{"compound": "Bi₄GeTe₇", "space_group": "P3̄m1, no. 164", "lab value": "formation enthalpy -231.7 kJ/mol (298 K, EMF)", "method": "optB86b-vdW", "formation energy [eV per atom]": -0.2}
{"compound": "CGaTi₃", "space_group": "Pm3̄m, no. 221", "method": "DFT (PBEsol)", "V/N [A^3/atom]": 14}
{"compound": "LiNiRuSi", "space_group": "F4̄3m, no. 216", "method": "r2SCAN meta-GGA", "calculated density [g cm⁻³]": 7.31, "energy relative to the most stable decomposition products [meV/atom]": -53, "cohesion energy [eV per atom]": 4.80, "DOS(E_F) [per eV per atom]": 0.31}
{"compound": "calcite CaCO3", "space_group": "R-3c", "lab value": "volume 12.24 Å³/atom (diffraction)", "method": "HSE06 hybrid DFT", "V/N [A^3/atom]": 12}
{"compound": "MnIr7", "space_group": "Fm-3m", "method": "r2SCAN+rVV10", "magnetization [T]": 0.00, "absolute value of the spin polarization at E_F [%]": 0.00}
{"compound": "CrGa4", "space_group": "Im-3m", "system": "(321) surface, no spin", "method": "r2SCAN meta-GGA", "WF [eV]": 4.3}
{"compound": "DyPd2Ga", "space_group": "Pnma", "method": "r2SCAN meta-GGA", "remark": "4f moments left out", "magnetic moment per atom [μB/atom]": 0.0}
{"compound": "CaGa₂Ni₃", "space_group": "P6/mmm, no. 191", "method": "r2SCAN+rVV10", "V/N [A^3/atom]": 15}
{"compound": "Ca₃O₃₂TiV₁₂", "space_group": "C2/m, no. 12", "method": "HSE06 hybrid DFT", "remark": "the magnetic order is undecided", "magnetic moment per atom [μB/atom]": 0.1}
{"compound": "OTa", "space_group": "Pm3̄m, no. 221", "system": "(111) surface plane", "method": "r2SCAN meta-GGA", "surface energy [J/m^2]": 2.4}
{"compound": "Mg2Ta3WN6", "space_group": "P63/mcm", "method": "r2SCAN meta-GGA", "G-modulus [GPa]": 195, "Young's modulus [GPa]": 478}
{"compound": "As₂BaGa₂", "space_group": "P2₁/c, no. 14", "method": "r2SCAN meta-GGA", "theoretical min. direct gap [eV]": 1.58}